When tetragonal SrVAs2 (I4/mmm, no. 139) is calculated with TPSS (remark: doubtful: it includes the strain energy of another functional's geometry), the enthalpy of formation is -0.72 eV atom⁻¹.

When cubic CoNiAl2 (Fm-3m, no. 225) is calculated with GGA-PBE, the mean atomic volume is 11.9 Å^3/atom.

When Ga2PSb (R3m) (-1% biaxial strain in the (0001) plane) is calculated with GGA-PBEsol, the mean atomic volume is 23.8 Å^3/atom.

Measurements on VC (Fm-3m) at ambient pressure find a volume of 9.14 Å³/atom (diffraction). When B1 VC (at 20 GPa) is calculated with optB88-vdW, the mean atomic volume is 8.5 Å^3/atom.

When theta-CuGa2 (P4/mmm, no. 123) is calculated with r²SCAN, the lowest optical phonon frequency at Γ (imaginary shown as negative) is 75.97 cm⁻¹.

We ran RPBE on orthorhombic ordered Ta0.5Nb0.5C (Imm2, no. 44) (lattice parameters set to TaNbN2 values) and found that its electronic density of states near the Fermi level (within about 0.2 eV) is 0.773 states/eV per atom and its ⟨vF⟩ is 3.430 10⁵ m/s.

We ran BLYP on monoclinic Zr4Ir7Co (C2/m, no. 12) and found that its electronic density of states near the Fermi level (within about 0.4 eV) is 0.982 states/eV per atom.

In the lab, ZrN (Fm-3m) shows a C44 of 138 GPa (295 K, neutron scattering), a Poisson's ratio of 0.25 and a Debye temperature of 515 K (calorimetric, heat capacity). We ran LDA on cubic ZrN and found that its c44 is 125.4 GPa, its ν_VRH is 0.257, its isotropic aggregate VP is 8.206 km s⁻¹, its polycrystalline transverse sound velocity is 4.691 km s⁻¹ and its elastic Debye temperature θD is 684.0 K.